Formula  Symmetry  System  Theory  Remark  Result  observed
ZrCo₇  Fm3̄m  -  r2SCAN+SOC  -  magnetization M 1.32 μB/atom  -
Fe₂CoCuB₄  Imm2  -0.8% uniaxial strain along [100]  r2SCAN  -  calculated bandgap 0.00 eV  -
bismuth disulfide  C2/m  -0.8% uniaxial strain along [001]  r2SCAN+D3(BJ)  -  calculated bandgap 1.31 eV  unstrained BiS2 (C2/m): optical gap 1.1 eV (at an unstated temperature, by UV-Vis-NIR spectroscopy)
Pb₃Cd₂S₅  R3m  on the lattice of Pb3Zn2S5  HSE06  -  calculated minimum direct band gap 1.576 eV  -
TaNb3AsP3  Cm  -1.5% biaxial strain in the (001) plane  r2SCAN  -  mean atomic volume 16.0 A^3/atom  -
Ni7Ge  Pmm2  -  PBEsol  -  formation energy -0.13 eV per atom  -
Pt₂ZrTeSe₅  Cm  -  PBEsol  -  mean atomic volume 23.8 A^3/atom  -
magnesium monoxide  R3m  -  PET-OMat-S (machine-learned potential)  -  mean atomic volume 12.3 A^3/atom  MgO (Fm-3m): volume 9.28 Å³/atom (77 K, diffraction)
Pd₆In₂BiSb  P6̄m2  -  MACE-MPA-0 (machine-learned potential)  -  mean atomic volume 20.1 A^3/atom  -
SrAuSn2  Cmcm  -1% uniaxial strain along [100]  vdW-DF-cx  -  density of states within about 0.2 eV of the Fermi energy 0.356 states/eV per atom  -
MnN₂O₂  P3̄m1  -  HSE06  -  largest local magnetic moment (spin contribution) 3.100 μ_B  -
stannic selenide  R3̄m  +2% uniaxial strain along [11-20]  rev-vdW-DF2  -  mean atomic volume 27.1 A^3/atom  unstrained SnSe2 (P-3m1): volume 25.74 Å³/atom (diffraction)
ordered Sn₀.₅Ge₁.₅O₃  R3  -  DD-PBE0  -  calculated bandgap 4.41 eV  -
GeSi₅  Fmm2  -  GW (G0W0@r2SCAN)  -  calculated minimum direct band gap 0.812 eV  -
Ag7Cu  R-3m  -  N12  -  density of states within about 0.2 eV of the Fermi energy 0.269 states/eV per atom  -
AgCu₄NiSn₂  Pm  -  BLYP  doubtful: it includes the strain energy of another functional's geometry  formation energy 0.18 eV per atom  -